DFT results

formula	symmetry	system	measured	method	remark	result
YAlO3	R-3c	-	-	RPBE	-	calculated direct gap Eg,dir 5.140 eV
TiMo3S4Se4	Pmm2	neutral Mo-on-Se antisite (next to 2 Mo and 1 Ti), 24-atom cell, from the pure elements	-	r2SCAN+rVV10	-	formation energy 3.3 eV
HfSiO4	Cmmm	(010) surface, 9.8 Å film	bulk HfSiO4 (amorphous): band gap = 6.0 eV	HSE06@PBE	-	calculated Eg 3.0 eV
Ag2S (silver sulfide)	Cmcm	As-for-S substitution, -1% equibiaxial strain parallel to (001), As doping level 25%	-	GGA-PBEsol	-	average bond length at the dopant site (5 nearest neighbors) 2.671 Å; relative change in volume per atom 7.192 %
rock-salt tin telluride	Fm-3m	(001) face, 12.6 Å thick film	-	GGA-PBE	doubtful: it includes the strain energy of another functional's geometry	surface energy 0.1 J/m²
Ta2 Ti1	P-3m1	(0001) face, 14.1 Å thick film	-	vdW-DF2	doubtful: it includes the strain energy of another functional's geometry	surface energy 2.5 J/m²
Bi1 Ga4 Sb3	Pmm2	-	-	GGA-PBEsol	-	formation enthalpy -0.1 eV atom⁻¹
AgO (silver(II) oxide)	P42/mmc	(101) face, 5.6 Å thick film	-	GGA-PBEsol	-	surface energy 0.5 J/m²
D022 vanadium trialuminide	-	-	formation enthalpy = -111 kJ/mol, or -0.288 eV per atom (at 298 K, by calorimetry)	GGA-PBE	-	formation enthalpy -0.3 eV atom⁻¹
Ag2 Ba2 C1 S1	P-6m2	(11-20) face, 8.5 Å thick film	-	GGA-PBEsol	-	work function 3.2 eV
Te (tellurium)	Pm-3m	-	-	GGA-PBEsol	-	average DOS within approximately ±0.2 eV of the Fermi level 0.569 states/eV per atom; avg. Fermi velocity vF 15.76 10⁵ m/s
ordered Zn0.5Hg0.5Te	R3m	(11-20) face, 9.0 Å thick film	-	PBEsol+D3(BJ)	doubtful: it includes the strain energy of another functional's geometry	surface energy 0.5 J/m²
ordered K0.5Na0.5TaO3	P4/mmm	Cl-for-O substitution (4-fold site), 1/24 substitution	-	GGA-PBEsol	-	c-axis lattice parameter 7.874 Å; average bond length at the dopant site (2 nearest neighbors) 2.394 Å; relative change in volume per atom 2.080 %
ordered Cd0.5Zn0.5O	Pmc21	-	-	GGA-PBE	-	volume per atom 15 Å^3/atom
Fe2 Mg1 O6 Sn1	R3	Bi-for-Mg substitution, 1/4 substitution	-	GGA-PBEsol	-	a 5.219 Å; c-axis lattice parameter 13.86 Å; average bond length at the dopant site (6 nearest neighbors) 2.297 Å; relative change in volume per atom 3.426 %
ordered Hg0.5Zn0.5Se0.5Te0.5	R3m	In-for-Zn substitution, 1/7 substitution	-	PW91	doubtful: the moment doesn't fit the electron count, so bands are partly filled on this k-mesh	total spin magnetic moment of the cell 0.579 Bohr magnetons; largest single-site spin moment (m_max) 0.146 Bohr magnetons
Al4N3P	Pm	under +1.5% of biaxial strain in the (001) plane (on the ordered crystal's own axes)	-	HSE06@PBE	-	calculated largest energy gap near the Fermi level 1.399 eV; calculated HOMO-LUMO gap 1.399 eV
Cl12 Cs1 Sn2 Tl3	P-4m2	-	-	r²SCAN	-	conduction-band effective mass 0.52 m_0
ordered Hf0.5Zr0.5Si	-	(100) surface slab, ~11 Å thick, indexed on the ordered crystal's axes, outermost Zr replaced by Ta	-	GGA-PBEsol	-	average DOS within approximately ±0.2 eV of the Fermi level 0.428 states/eV per atom
ordered Ga0.6Al0.4P0.8As0.2	Cm	neutral antisite Ga on the P sublattice (site 3 of 4), 30-atom simulation cell, with respect to the elemental phases	-	GGA-PBE	doubtful: it includes the strain energy of another functional's geometry	formation energy 3.6 eV
Cl3 F1 Na4	Pm-3m	-	-	MACE-MPA-0 (machine-learned potential)	-	volume per atom 21 Å^3/atom
B1 In1 P1 Sb1	P3m1	-	-	r²SCAN	-	conduction-band effective mass 0.26 m_0
NaSbO2 (sodium antimonite)	C2/c	-	-	HSE06@PBE	-	calculated Eg 2.3 eV
Cu2 In1 O4 Sc1	P-3m1	(11-20) face, 5.0 Å thick film	-	GGA-PBE	-	ionization energy 4.4 eV
Bi2SSeTe	R3m	sheet, 3 layers	-	PBE+D3	-	calculated Eg 0.2 eV
Br1 Cl1 F2 Pb2	P4mm	neutral vacant F site, 24-site supercell	-	GGA-PBE	-	total spin magnetic moment of the cell 1 Bohr magnetons; largest single-site spin moment (m_max) 0.287 Bohr magnetons
C1 Hf1 N1 Ti1	R3m	(11-20) face, 4.7 Å thick film	-	GGA-PBEsol	-	average nearest-neighbor distance ⟨dNN⟩ 2.098 Å; geometric slab thickness excluding atomic radii 3.220 Å; minimum nearest-neighbour distance 2.072 Å
ordered In0.4Al0.6P0.4As0.6	R3m	(11-20) face, 6.1 Å thick film	-	DFT-LDA	-	surface energy 0.9 J/m²
ordered Ta0.5Nb0.5As0.5P0.5	Imm2	(100) face, 8.3 Å thick film	-	GGA-PBE	-	average DOS within approximately ±0.2 eV of the Fermi level 0.646 states/eV per atom
ordered SrHf0.5Ti0.5O3	I4/m	-	-	GGA-PBE	-	formation enthalpy -3.3 eV atom⁻¹
hcp hafnium	P63/mmc	neutral H interstitial defect, 36-atom simulation cell, with respect to the elemental phases	-	SevenNet-0 (machine-learned potential)	-	formation energy -0.6 eV
Cd1 Li2 S4 Sn1	Pmn21	-	optical gap = 3.26 eV (diffuse-reflectance spectroscopy)	r²SCAN	-	calculated Eg 2.5 eV